Formula; Symmetry; Theory; Remark; Highest optical phonon frequency at Γ [1/cm]; lab value
IrPt4Ag3; P3m1; PET-OMat-S (machine-learned potential); without LO-TO splitting; 178; -
Mg2GeO4; P-3m1; GGA-PBEsol; without LO-TO splitting; 775; Mg2GeO4 (Fd-3m): highest zone-centre phonon = 777 cm⁻¹ (powder, Raman)